{"compound": "trigonal Al2 In1 O6 Sc1", "space_group": "#164", "method": "GGA-PBE", "elastic constant C13 [GPa]": 133.9, "elastic constant C33 [GPa]": 295.8, "elastic constant C44 [GPa]": 120.4, "ν_H": 0.285, "longitudinal sound speed in the polycrystalline material [km s⁻¹]": 8.165, "transverse sound velocity v_t of the polycrystalline aggregate [km s⁻¹]": 4.476}
{"compound": "tetragonal Ba1 Ir1 O4 Sr1", "space_group": "#107", "system": "-3% isotropic strain within the (001) plane", "method": "SevenNet-0 (machine-learned potential)", "cell volume per atom [A^3/atom]": 14.6}
{"compound": "Hf3TiO8", "space_group": "P2/m", "system": "at 6 GPa", "method": "r²SCAN", "longest center-to-vertex distance in the Hf coordination polyhedron [Å]": 2.062, "dilatation ΔV/V [%]": -2.421}
{"compound": "HfZr3Se8", "space_group": "R-3m", "system": "+5.4% shear strain between [0001] and [1-100]", "method": "GGA-PBEsol", "calculated band gap [eV]": 0.00}
{"compound": "TiSn2Si3O12", "space_group": "P2", "method": "GGA-PBEsol", "lattice parameter along the a axis [Å]": 5.740, "b-axis lattice constant [Å]": 5.108, "lattice constant c [Å]": 9.274, "crystal density [g/cm^3]": 3.430, "average nearest-neighbor distance [Å]": 1.691, "lattice angle β of the conventional cell [°]": 91.44}
{"compound": "C15 CaAl2", "space_group": "#227", "method": "SevenNet-l3i5 (machine-learned potential)", "longitudinal sound speed in the polycrystalline material [km s⁻¹]": 6.120, "transverse sound velocity v_t of the polycrystalline aggregate [km s⁻¹]": 3.187, "θ_D from elastic constants [K]": 381.9}
{"compound": "zinc-blende GaAs", "space_group": "F-43m", "method": "GFN1-xTB (tight binding)", "cell volume per atom [A^3/atom]": 24.1, "measured": "volume = 22.59 Å³/atom (diffraction)"}
{"compound": "trigonal Cd5 Mn1 S5 Se1", "space_group": "#156", "system": "under 0.5 GPa pressure", "method": "r²SCAN+rVV10", "hole effective mass m_h* harmonically averaged over directions [m_e]": 0.474, "largest local spin magnetic moment μ_spin [Bohr magnetons]": 4.312}
{"compound": "monoclinic Cu6 Mo1 S8 Sn1", "space_group": "#6", "system": "-1% isotropic strain within the (001) plane", "method": "GGA-PBEsol", "lattice parameter along the a axis [Å]": 6.118, "b-axis lattice constant [Å]": 7.379, "lattice constant c [Å]": 6.461, "crystal density [g/cm^3]": 4.853, "average nearest-neighbor distance [Å]": 2.259, "minimum distance from Sn to its nearest neighbors [Å]": 2.416, "measured": "unstrained Cu6 Mo1 S8 Sn1 (hemusite): density = 4.47 g/cm³"}
{"compound": "rhombohedral I1 P1 Zn2", "space_group": "#160", "method": "GGA-PBEsol", "cell volume per atom [A^3/atom]": 25.1}
{"compound": "rhombohedral Al4 Co1 Ni2 Ru1", "space_group": "#166", "system": "+0.8% isotropic strain within the (0001) plane", "method": "GGA-PBE", "density of states N(E) averaged over approximately E_F ± 0.2 eV [states/eV per atom]": 0.469, "spin polarization P close to the Fermi level [%]": 10.81, "largest local spin magnetic moment μ_spin [Bohr magnetons]": 0.775, "elastic strain energy [meV/atom]": 1.684, "⟨σ_∥⟩ (tension positive) [GPa]": 2.863}
{"compound": "hexagonal close-packed thulium", "method": "GGA-PBEsol", "density of states N(E) averaged over approximately E_F ± 0.2 eV [states/eV per atom]": 8.711, "mean carrier speed at the Fermi energy [10⁵ m/s]": 0.444, "spin polarization P close to the Fermi level [%]": -88.59, "largest local spin magnetic moment μ_spin [Bohr magnetons]": 1.200, "measured": "ordered moment = 7 μB (hexagonal, for Tm, neutron diffraction)"}
{"compound": "trigonal Bi1 I1 Ti1", "space_group": "#156", "system": "under 1 GPa pressure", "method": "r²SCAN+rVV10", "density of states N(E) averaged over approximately E_F ± 0.2 eV [states/eV per atom]": 1.349, "mean carrier speed at the Fermi energy [10⁵ m/s]": 1.428}
{"compound": "cubic Cu2O (dicopper oxide)", "space_group": "#224", "system": "+2.4% isotropic strain within the (111) plane", "method": "PET-OMAD-S (machine-learned potential)", "elastic strain energy [meV/atom]": 1.125, "⟨σ_∥⟩ (tension positive) [GPa]": 0.401}
{"compound": "CdZnSeTe", "space_group": "R3m", "method": "DFT-LDA", "calculated lowest direct bandgap [eV]": 0.370}
{"compound": "InScO3", "space_group": "P63/mmc", "method": "GGA-PBE", "softest optical mode frequency at q = 0 (negative if unstable) [cm-1]": 68.80, "mean electronic dielectric constant ε_∞": 4.676, "zero-frequency electronic refractive index (directional average)": 2.162}